Ti2Si5C7 [R3m, no. 160]; r2SCAN+SOC (remark: doubtful); harmonic mean of the directional hole effective masses 0.952 m0
La2O3 [Pnma, no. 62]; DFT-r2SCAN (remark: without LO-TO splitting); top zone-centre optical mode 534 cm⁻¹ [experiment: La2O3 (P-3m1): highest zone-centre phonon 408 cm⁻¹ (single crystal, Raman spectroscopy)]
SrCa2Te2Se [C2/m, no. 12]; mBEEF (remark: doubtful: it includes the strain energy of another functional's geometry); mixing enthalpy with respect to P-3m1 SrCa2Te3 and P-3m1 SrCa2Se3 20.85 meV per atom
GdSc3In2N6 [P3m1, no. 156]; DFT-HSE06; harmonic mean of the directional hole effective masses 0.409 m0; maximum local spin moment 6.896 μ_B